Simulation summary

Task: estimate the r2SCAN result for UFe3B2 in P6/mmm (remark: without LO-TO splitting).
Answer: highest optical phonon frequency at Γ 689 cm^-1

Q: What does OFR2 give for La3CeCu2O8 in Amm2 (P = 6 GPa)?
A: The total magnetic moment per atom is 0.01 μ_B/atom.

Q: What does TM give for α-strontium aluminate (-1.5% isotropic strain within the (010) plane)?
A: The calculated minimum direct band gap is 4.314 eV.
Experiment gives unstrained SrAl2O4 (P21) a band gap of 6.5 eV.

Task: estimate the WC+SOC result for HfZrNi2Au in Cmmm (+2% isotropic strain within the (001) plane) (remark: doubtful).
Answer: electronic DOS in a window of about ±0.2 eV centered on the Fermi energy 0.595 states/eV per atom

Q: What does mBEEF give for Y3Ni4Zn2 in C2/m?
A: The electronic DOS in a window of about ±0.2 eV centered on the Fermi energy is 0.558 states/eV per atom.

Q: What does MACE-MPA-0 (machine-learned potential) give for W2MoRh in R-3m?
A: The volume per atom is 15.7 Å³ per atom.

Q: What does PBEsol give for ordered Sr0.8Ca0.2S in I4/mmm?
A: The elastic stiffness constant C13 is 19.13 GPa, the elastic stiffness constant C33 is 125.6 GPa, the elastic stiffness constant C44 is 27.13 GPa, the isotropic Poisson ratio (VRH) is 0.232, the polycrystalline longitudinal elastic wave velocity v_l is 5.372 km/s and the polycrystalline shear wave velocity is 3.174 km/s.

Q: What does PBEsol give for Rb4CuAgP2 in C2/m (C2/m ordering, 100% unlike pairs)?
A: The volume per atom is 29.2 Å³ per atom.

Task: estimate the PBEsol result for KBi2NbSe6 in C2/m.
Answer: mass per unit volume 5.853 g cm⁻³, mean NN distance 2.660 Å, lattice parameter a 16.00 Å, unit cell dimension b 7.004 Å, unit cell dimension c 10.99 Å and β angle of the conventional unit cell 109.4 °

Q: What does r2SCAN give for Pd5NiGe4 in Pm?
A: The electronic DOS in a window of about ±0.2 eV centered on the Fermi energy is 0.200 states/eV per atom.

Q: What does PET-MAD-S 1.6 (machine-learned potential) give for CaAg2S2 in P-3m1?
A: The lowest optical phonon frequency at Γ (imaginary shown as negative) is 71.89 cm^-1.

Task: estimate the PBEsol result for SrCu2GeS4 in P3_221 ([11-20] axis strained uniaxially by +4.5%).
Answer: calculated minimum direct band gap 0.943 eV

Q: What does r2SCAN give for Ru3Rh4Co in Amm2?
A: The lattice parameter a is 3.773 Å, the unit cell dimension b is 7.537 Å, the unit cell dimension c is 7.550 Å, the mass per unit volume is 11.97 g cm⁻³ and the mean NN distance is 2.628 Å.

Task: estimate the OFR2 result for Ca2Co2O5 in P4/mmm (remark: not the ground state; doubtful).
Answer: total magnetic moment per atom 0.31 μ_B/atom

Q: What does BEEF-vdW give for Y2Ni4AlSi3 in P-4m2 (-1.6% biaxial strain in the (001) plane) (remark: doubtful)?
A: The electronic DOS in a window of about ±0.2 eV centered on the Fermi energy is 0.565 states/eV per atom.

Q: What does LDA (VWN) give for RuGeO4 in Cmmm (remark: doubtful: the average over energy may be far from the value at the Fermi level itself, and can even change the other way)?
A: The electronic DOS in a window of about ±0.2 eV centered on the Fermi energy is 0.601 states/eV per atom.

Q: What does MGGAC give for Cd4GeSiO8 in P2/m (+2.4% biaxial strain in the (010) plane)?
A: The hole conductivity effective mass (directional harmonic mean) is 1.672 mₑ.

Task: estimate the HSE06+D3(BJ) result for HgGaSSe in P6_3mc.
Answer: calculated E_g 0.00 eV

Task: estimate the PET-OMat-S (machine-learned potential) result for barium manganese tungstate (Ba2MnWO6) in Fm-3m (P = 10 GPa).
Answer: volume per atom 13.5 Å³ per atom

Task: estimate the r2SCAN+rVV10 result for MnCoNi2 in Pmmm.
Answer: total magnetic moment per atom 0.00 μ_B/atom

Q: What does vdW-DF-C09 give for Ru7Ir in P4/mmm?
A: The electronic DOS in a window of about ±0.2 eV centered on the Fermi energy is 1.568 states/eV per atom, the spin polarisation near the Fermi level is -2.89 % and the largest on-site spin moment is 0.541 μB.

Task: estimate the r2SCAN+D3(BJ) result for Pt5PdS12 in C2/m ([100] axis strained uniaxially by -0.8%).
Answer: volume per atom 19.0 Å³ per atom

Q: What does PBEsol give for Pb3ZrTi2O9 in Pm ([001] axis strained uniaxially by +1.6%)?
A: The energy relative to the unstrained structure is 1.377 meV/atom and the applied uniaxial stress (σ > 0 for tension) is 2.076 GPa.

Q: What does HSE06 give for HfAl2F8 in C2/m (+2% isotropic strain within the (010) plane)?
A: The longest center-to-vertex distance in the Hf coordination polyhedron is 2.005 Å and the strain along the (010) plane normal is -0.622 %.